| crystal | space group | case | expt. | theory | remark | result |
|---|---|---|---|---|---|---|
| In2AlSb3 | P3m1 | -1% uniaxial strain along [11-20] | - | DFT (LDA) | - | cell parameter a 4.470 Å; lattice constant c 10.93 Å; ρ 5.497 g cm⁻³; mean nearest-neighbour distance 2.701 Å; distance from indium to the closest atom in its first coordination shell 2.751 Å; distance from indium to the furthest atom in its first coordination sphere 2.784 Å |
| Ag1 Al1 Cu5 Sn1 | R3m, No. 160 | - | - | RPBE | - | mean atomic volume 15 Å³/atom |
| Mg1 O1 | P42/mnm, No. 136 | - | - | PET-MAD-S 1.6 (machine-learned potential) | - | frequency of the lowest Γ-point optical mode (negative values denote imaginary frequencies) 109.0 cm^-1 |
| Co3 Cu1 | P4/mmm, No. 123 | - | - | DFT-PBEsol | without LO-TO splitting | ω_max(Γ) 268 cm^-1 |
| Ni2AuBi | Fm-3m | - | - | DFT-PBEsol | - | DOS within ~0.2 eV of EF 0.546 states/eV per atom; mean Fermi velocity ⟨vF⟩ 5.263 10⁵ m/s |
| Cd6 Se1 Te5 | P31m, No. 157 | +2.4% isotropic strain within the (0001) plane | - | DFT-r2SCAN | - | electron band mass 0.09 m_0 |
| Cd2 Cl6 Zn1 | - | 2D sheet, using the Mg2ZnCl6 cell parameters | - | PBE+D3(BJ) | - | conduction band minimum below the vacuum level 3.4 eV |
| Ga1 In3 Se2 Te2 | P3m1, No. 156 | +1.6% isotropic strain within the (0001) plane | - | PET-OMAD-S+D3(BJ) (machine-learned potential) | - | E_strained − E_unstrained 3.385 meV atom⁻¹; mean in-plane stress σ∥ (positive = tensile) 1.114 GPa |
| Au1 Co1 Cu2 Sn4 | P3m1, No. 156 | under uniaxial strain of -2% in the [11-20] direction | - | DFT-PBE | - | DOS within ~0.2 eV of EF 0.422 states/eV per atom; E_strained − E_unstrained 1.954 meV atom⁻¹; applied uniaxial stress (σ > 0 for tension) -1.560 GPa |
| InGaAlP3 | Imm2 | - | - | DFT-PBEsol | - | enthalpy of formation -0.4 eV atom⁻¹ |
| cubic perovskite SrSnO3 | - | at 5 GPa | SrSnO3 (Pnma) at ambient pressure: volume = 13.13 Å³/atom (diffraction) | DFT-r2SCAN | - | mean atomic volume 13 Å³/atom |
| WTe2 | - | sheet | - | revPBE | - | valence band maximum below the vacuum level 4.5 eV |
| In2 S1 Se1 | Pmn21, No. 31 | +0.8% isotropic strain within the (001) plane | - | HSE06@PBE | - | calculated min. direct gap 2.184 eV |
| cubic Cs3Sb | - | - | - | PET-OMAD-S (machine-learned potential) | - | mean atomic volume 46 Å³/atom |
| Cl4 K2 Pd1 | P4/mmm, No. 123 | +0.75% isotropic strain within the (001) plane | - | DFT-PBEsol | - | frequency of the lowest Γ-point optical mode (negative values denote imaginary frequencies) 75.72 cm^-1 |
| ZrPCl | P3m1 | -1.6% biaxial strain in the (0001) plane | - | PBE+D3(BJ) | - | calculated min. direct gap 1.750 eV |